{"compound": "orthorhombic Hf2 O8 Ta1 Zr1", "space_group": "Pmm2", "method": "MACE-MPA-0 (machine-learned potential)", "atomic volume [Å^3/atom]": 11}
{"compound": "trigonal Ir1 Ni7 Si4", "space_group": "P-3m1", "method": "PET-OMat-S (machine-learned potential)", "remark": "without LO-TO splitting", "maximum zone-center phonon frequency (no LO-TO splitting) [cm^-1]": 395}
{"compound": "trigonal Al1 Cu2 Ga1 O4", "space_group": "P-31m", "method": "mBJ", "calculated band gap [eV]": 1.8, "measured": "CuAl0.5Ga0.5O2 (alloy, R-3m): band gap = 2.84 eV (optical absorption)"}
{"compound": "KTiOSe", "space_group": "Pmm2", "system": "+1.5% biaxial strain in the (100) plane", "method": "GGA-PBEsol", "lattice parameter a [Å]": 3.463, "b [Å]": 4.311, "lattice constant c [Å]": 6.327, "density [g/cm³]": 3.199, "⟨d_NN⟩ [Å]": 2.249, "shortest O nearest-neighbour distance [Å]": 1.914}
{"compound": "AlB2N3", "space_group": "Amm2", "method": "HSE06@PBE", "calculated band gap [eV]": 4.5}
{"compound": "GeBi2SeTe3", "space_group": "Imm2", "method": "PET-OMAD-S (machine-learned potential)", "atomic volume [Å^3/atom]": 32}
{"compound": "rhombohedral Cd1 Mn1 Te2", "space_group": "R3m", "system": "uniaxial strain ε = -0.75% along [11-20]", "method": "GGA-PBE", "remark": "not the ground state", "net magnetic moment μ [μB per atom]": 1.2}
{"compound": "pyrochlore In2Mn2O7", "system": "moments aligned ferromagnetically", "method": "LDA+U", "largest local magnetic moment (spin contribution) [μB]": 3.024}
{"compound": "orthorhombic Ge1 Si5", "space_group": "Imm2", "method": "GLLB-SC", "direction-averaged hole mass m_h (harmonic mean) [mₑ]": 0.218}
{"compound": "tetragonal Co1 Fe6 Mn1 Ni2", "space_group": "P4mm", "method": "MACE-MPA-0 (machine-learned potential)", "minimum optical phonon frequency ω_min at the Γ point (imaginary modes negative) [cm^-1]": 63.52}
{"compound": "ScCuOTe", "space_group": "Pmm2", "method": "GGA-PBEsol", "lattice parameter a [Å]": 3.856, "b [Å]": 4.070, "lattice constant c [Å]": 4.510, "density [g/cm³]": 5.915, "⟨d_NN⟩ [Å]": 2.180}
{"compound": "S2 Se2 Sn1 Zr1", "system": "2D form, +1% uniaxial strain along the shortest lattice vector", "method": "optB88-vdW", "remark": "doubtful: the cells may differ in a second way, such as a distortion that only some of them made, so their differences needn't come from the stated change", "σ_2D (uniaxial, tensile positive) [N/m]": 0.357}